orthorhombic GdScS3 (gadolinium scandium sulfide) (space group Pnma, no. 62) | GGA-PBE | volume: 21.7 Å³ per atom [measured: volume 21.24 Å³/atom (diffraction)]
IrTeI (space group Pnma) | r2SCAN+D4 | volume: 26.6 Å³ per atom
triclinic NaMo2O4 (sodium molybdenum oxide) (space group P-1, no. 2) | r2SCAN+rVV10 | volume: 11.9 Å³ per atom
Mg2ZnP2 (space group P2/m) | LAK | volume: 18.5 Å³ per atom
tetragonal intermetallic YFe4Al8 (space group I4/mmm, no. 139) | r²SCAN | volume: 14.6 Å³ per atom
rhombohedral NaBa2Fe3O7 (sodium barium iron oxide) (space group R3, no. 146) | r²SCAN | volume: 16.2 Å³ per atom
monoclinic RbMn3O6 (rubidium manganese oxide) (space group P2/m, no. 10) | r²SCAN | volume: 13.1 Å³ per atom
trigonal Ti2Cl (titanium chloride) (space group P-3m1, no. 164) | rev-vdW-DF2 | volume: 18.5 Å³ per atom
LiCaF3 (space group R3c) | r2SCAN+rVV10 | volume: 11.0 Å³ per atom
monoclinic PtICl (space group C2/c, no. 15) | r2SCAN+D4 | volume: 29.3 Å³ per atom
monoclinic NaHF(BF4) (space group Cc, no. 9) | r²SCAN | volume: 11.8 Å³ per atom
rhombohedral NaMn2O4 (sodium manganese oxide) (space group R-3m, no. 166) | r²SCAN | volume: 10.9 Å³ per atom
rhombohedral Be7BP3 (space group R3m, no. 160) | r²SCAN | volume: 11.2 Å³ per atom
olivine FePO4 (space group Pnma) | r2SCAN+rVV10 | volume: 11.2 Å³ per atom [measured: volume 11.32 Å³/atom (diffraction)]
rhombohedral NaTlHg2F6 (sodium thallium mercury fluoride) (space group R3, no. 146) | r2SCAN+rVV10 | volume: 14.2 Å³ per atom
Li3N (space group Fm-3m) | HSE | volume: 7.5 Å³ per atom [measured: Li3N (P6/mmm): volume 11.36 Å³/atom (diffraction)]
K2SrBe2F8 (space group R-3m) | r²SCAN | volume: 13.1 Å³ per atom
rhombohedral Y2CdSeS3 (space group R-3m, no. 166) | r2SCAN+D4 | volume: 26.0 Å³ per atom
orthorhombic YNi5P3 (yttrium nickel phosphide) (space group Cmcm, no. 63) | r²SCAN | volume: 12.9 Å³ per atom
orthorhombic Ti2NiP2 (titanium nickel phosphide) (space group Pmn21, no. 31) | GGA-PBEsol | volume: 13.8 Å³ per atom
monoclinic ordered YBr0.5Cl2.5 (space group Pm, no. 6) | r2SCAN+rVV10 | volume: 24.4 Å³ per atom
Ruddlesden–Popper Na2La2Ti3O10 | r²SCAN | volume: 12.4 Å³ per atom [measured: volume 12.36 Å³/atom (diffraction)]
orthorhombic CsMnSbSe3 (space group Cmc21, no. 36) | r2SCAN+rVV10 | volume: 30.6 Å³ per atom
Ba5(BO3)3Br (space group C2221) | r²SCAN | volume: 17.5 Å³ per atom